## TlLuF6 in P-6
HSE06 results
calculated band gap: 5.21 eV

## rhenium tetrachloride (ReCl4) in Cmce
r²SCAN+rVV10 results
volume: 22.8 Å³ per atom

## thallium cadmium fluoride (TlCdF3) in Pm-3m
HSE06 results
calculated least direct gap: 5.52 eV
density: 7.05 g/cm³
energy above competing phases: -10 meV/atom
measured: density = 7.309 g/cm³ (perovskite (cubic), 298 K, X-ray)

## LaB2 in P6/mmm
r2SCAN results
calculated band gap: 0.00 eV

## MnBe12 in I4/mmm
r²SCAN+rVV10 results
largest atomic moment: 2.76 μB
magnetisation: 0.22 T
size of the spin polarisation at Fermi level: 2 %
lead of parallel spins over the best other order: 128 meV per magnetic atom

## LuMg2TaO6 in R3
r2SCAN results
mass that the first step takes up as Si: 8.3 %

## Mo2SnF8 in Cm
a study of an altermagnet's splitting in HSE06 (with r²SCAN+U's k-mesh correction) results
mean altermagnetic splitting in HSE06: 0.010 eV

## Bi8Mn7 in P-3m1, transition: Curie
PBE linear response, mean field results
mean-field Curie temperature by linear response: 726 K

## ScNa3I2Br4 in P2_1/c
r²SCAN+rVV10 results
formation energy: -1.70 eV per atom

## Sr2BaBr6 in I4/mmm
HSE06 results
calculated least direct gap: 5.57 eV

## TiFeI4 in P-3m1
r²SCAN+U results
largest atomic moment: 3.65 μB
magnetisation: 0.00 T
lead of parallel spins over the best other order: -5 meV per magnetic atom

## PdGeS in Pca21
r²SCAN+rVV10 results
calculated band gap: 0.30 eV

## MoAgNaF6 in P-31c
r²SCAN+U results
density: 4.26 g/cm³
energy above competing phases: 36 meV/atom

## Bi2YO4Cl in P4/mmm
r2SCAN results
density: 7.52 g/cm³
energy above competing phases: -78 meV/atom
cohesive energy: 4.90 eV/atom

## barium rhodate (BaRhO3) in R-3c
r2SCAN results
volume: 13.0 Å³ per atom
measured: BaRhO3 (P63/mmc): volume = 13.78 Å³/atom (diffraction)

## MnCoCu2S4 in P-42_1m
r2SCAN results
volume: 18.1 Å³ per atom